According to HISS, W_V in Bi₄V₂O₁₁ [P1̄] (1-in-4 replacement) (remark: doubtful) has a theoretical largest gap near E_F of 3.099 eV.
At the DD-PBE0 level, wolframite-type MgWO4 [P2/c] shows a theoretical largest gap near E_F of 5.663 eV and a theoretical energy gap between occupied and unoccupied states of 5.663 eV. As measured, it has an optical gap of 4.17 eV (at an unstated temperature, by ultraviolet–visible spectroscopy, on a sample made by solid-state reaction).
According to HSE12, In8P6AsSb [Pm] has a theoretical largest gap near E_F of 0.721 eV and a theoretical energy gap between occupied and unoccupied states of 0.721 eV.
According to DFT-HSE06, Hg_Al (site 2 of 6) in GaAl₆NP₆ [Cm] (1-in-18 replacement) has a theoretical largest gap near E_F of 1.188 eV and a theoretical energy gap between occupied and unoccupied states of 0.000 eV.
At the DFT-HSE06 level, V_Sc[0] in ScAgSe₂ [P4̄2₁m] (32-atom simulation cell) shows a theoretical largest gap near E_F of 1.474 eV and a theoretical energy gap between occupied and unoccupied states of 0.000 eV.
At the DFT-PBEsol level, V_Ga[0] in GaPOS₃ [P1] (36-atom simulation cell) (remark: doubtful) shows a theoretical largest gap near E_F of 1.019 eV.
According to r2SCAN+rVV10, V_F[0] in BaCoF₆ [R3̄m] (32-atom simulation cell) has a theoretical largest gap near E_F of 0.558 eV and a theoretical energy gap between occupied and unoccupied states of 0.000 eV.
At the DFT-HSE06 level, InGaTe₃ [P2₁/c] shows a theoretical largest gap near E_F of 1.389 eV and a theoretical energy gap between occupied and unoccupied states of 1.389 eV.
At the DFT-HSE06 level, Bi_Sb in indium antimonide (InSb) [P3m1] (1-in-18 replacement) shows a theoretical largest gap near E_F of 0.216 eV and a theoretical energy gap between occupied and unoccupied states of 0.216 eV. In experiments on undoped InSb (zincblende, F-43m), the band gap is 0.18 eV (298 K).
According to CAM-B3LYP, As_P (2-fold site) in AlSiP₃ [Pnma] (1-in-24 replacement) has a theoretical largest gap near E_F of 3.363 eV and a theoretical energy gap between occupied and unoccupied states of 3.363 eV.
According to DFT-PBEsol, Cu₂ZnBr₄ [P4̄2m] has a theoretical largest gap near E_F of 1.101 eV and a theoretical energy gap between occupied and unoccupied states of 1.101 eV.
According to DFT-HSE06, a neutral Hf-on-Mg antisite in MgHfO3 [R-3] (40-atom cell) has a theoretical largest gap near E_F of 5.539 eV and a theoretical energy gap between occupied and unoccupied states of 0.902 eV.